Calculated properties

When zinc-blende mercuric telluride (under an applied pressure of 2 GPa) is calculated with AM05, the mean atomic volume is 33.8 Å³/atom. In experiments on HgTe (F-43m) at ambient pressure, the volume is 34.01 Å³/atom (diffraction).

When HgAs2 in P-3m1 is calculated with DFT (LDA), the lowest ω_opt(Γ) (< 0 if imaginary) is 71.99 cm^-1.